* B2 GaRu (space group Pm-3m): DFT (LDA) magnetic moment 0.00 μB per atom
* Cr2O3 (space group R-3c): vdW-DF-cx (remark: in its own antiferromagnetic order) magnetic moment 0.00 μB per atom
* PtGd (space group Pnma): LAK magnetic moment 3.71 μB per atom; vs experiment: net moment 3.35 μB/atom (at 4.2 K, from the spontaneous magnetisation)
* D8m Cr5Si3: optB88-vdW magnetic moment 0.00 μB per atom